Computed values

Compound & Symmetry & experiment & Theory & Atomic volume [Å3/atom] \\
\hline
orthorhombic LiMoO$_6$V & Immm, No. 71 & - & DFT-PBE & 29.4 \\
cubic perovskite SRO & - & SrRuO3 (Pnma): volume 12.08 Å³/atom (diffraction) & DFT-r2SCAN & 12.2 \\
trigonal Al$_4$Ce$_3$Si$_6$ & P$\bar{3}$m1, No. 164 & - & DFT-r2SCAN & 21.0 \\
orthorhombic Bi$_2$O$_2$S (bismuth oxysulfide) & Pnnm, No. 58 & - & r2SCAN+D4 & 17.7 \\
SrIr2P2 & P3121 & - & DFT-PBE & 18.9 \\
monoclinic ClLiO$_2$Pb$_2$ & Cm, No. 8 & - & DFT (LDA) & 19.7 \\
hexagonal AuZn & P6$_3$/mmc, No. 194 & AuZn (Pm-3m): volume 15.58 Å³/atom (diffraction) & DFT-PBE & 18.7 \\
orthorhombic Be$_4$NbNi & Cmmm, No. 65 & - & DFT-r2SCAN & 9.9 \\
trigonal F$_6$LiScSr & P312, No. 149 & - & DFT-r2SCAN & 14.1 \\
rhombohedral Na$_2$O$_6$RuTe & R3, No. 146 & - & DFT-r2SCAN & 12.6 \\
trigonal CsK$_2$O$_8$P$_2$Sc & P$\bar{3}$m1, No. 164 & volume 14.72 Å³/atom (293 K, diffraction) & DFT-r2SCAN & 14.8 \\
monoclinic Cs$_2$F$_6$Po & C2/m, No. 12 & - & DFT-HSE06 & 23.0 \\
orthorhombic LiB$_3$O$_5$ (lithium triborate) & C222$_1$, No. 20 & LiB3O5 (Pna21): volume 8.98 Å³/atom (173 K, diffraction) & DFT-r2SCAN & 7.0 \\
orthorhombic Br$_4$CrCs$_2$ & Cmce, No. 64 & - & r2SCAN+U+rVV10 & 36.1 \\
tetragonal LaPt$_2$Si$_2$ & P4/nmm, No. 129 & - & DFT-PBE & 18.5 \\
tetragonal F$_{13}$K$_3$Mn$_4$ & I4/mmm, No. 139 & - & DFT-r2SCAN & 13.3 \\